Calculated properties

| Formula | Symmetry | Theory | Remark | Incompressibility [GPa] | experimental value |
|---|---|---|---|---|---|
| La2Fe2Al2C | C2/m | PBEsol | - | 76 | - |
| MgSnSe2 | R-3m | PET-OMAD-S (machine-learned potential) | - | 57 | - |
| GeNbSi2C3Sn | Cm | PBEsol | - | 135 | - |
| YHf2Rh3 | P4/mmm | HSE06 | - | 152 | - |
| LaRuIrGa2 | I-4m2 | PBEsol | - | 128 | - |
| TlGeP | P3m1 | HSE06 | - | 59 | - |
| Ag2Zr2Zn | I4/mmm | PET-MAD-S 1.6 (machine-learned potential) | - | 97 | - |
| In5P2As3 | I-4m2 | PBEsol | - | 60 | - |
| CdIrF6 | R-3 | r2SCAN | - | 29 | - |
| magnesium selenide | R3m | r2SCAN | - | 50 | MgSe (Fm-3m): bulk modulus 62.8 GPa (powder, energy-dispersive X-ray diffraction under pressure) |
| Mg5Ni | P4/mmm | HSE06 | - | 46 | - |
| TaPt2Cu | I4/mmm | PET-OMAD-S (machine-learned potential) | - | 239 | - |
| CaSiO2S | P4mm | SevenNet-l3i5 (machine-learned potential) | - | 117 | - |
| RhAuCu4 | F-43m | HISS | - | 156 | - |
| RuPtZnAl | F-43m | N12 | - | 204 | - |
| ScZnGa5 | P4/mmm | SevenNet-0 (machine-learned potential) | - | 58 | - |
| ScAl4P3Se3 | Pmm2 | PBEsol | - | 50 | - |
| Lu2SbO2 | I4/mmm | HSE06 | - | 83 | - |
| CoMn8 | I4/mmm | PBEsol | not the ground state; doubtful | 310 | - |
| FeGa2 | Fddd | SevenNet-0 (machine-learned potential) | - | 118 | - |
| Ga6N2PAs3 | P3m1 | MACE-MPA-0 (machine-learned potential) | - | 79 | - |
| gallium tantalate | Cmmm | PET-OMAD-S (machine-learned potential) | - | 198 | - |
| V4ZnSnC2 | P-6m2 | PET-MAD-S 1.6 (machine-learned potential) | - | 143 | - |
| La2TeH4 | R-3m | MACE-MPA-0 (machine-learned potential) | - | 60 | - |
| ordered Cu2HgSi0.5Ge0.5S4 | Pm | PBEsol | - | 81 | - |
| LaPdSb | F-43m | r2SCAN | - | 83 | - |
| Sr2OIBr | Ima2 | SevenNet-l3i5+D3(BJ) (machine-learned potential) | - | 29 | - |
| BaNiSnSb | Cmcm | PBEsol | - | 61 | - |
| MgCu2Ga | P4/mmm | PBEsol | - | 98 | - |
| AgGa5Te8 | P-42m | PET-OMat-S (machine-learned potential) | - | 27 | - |
| AgZn5 | P-62m | HSE06 | - | 84 | - |
| VFeO3 | R3c | PET-OMat-S (machine-learned potential) | - | 184 | - |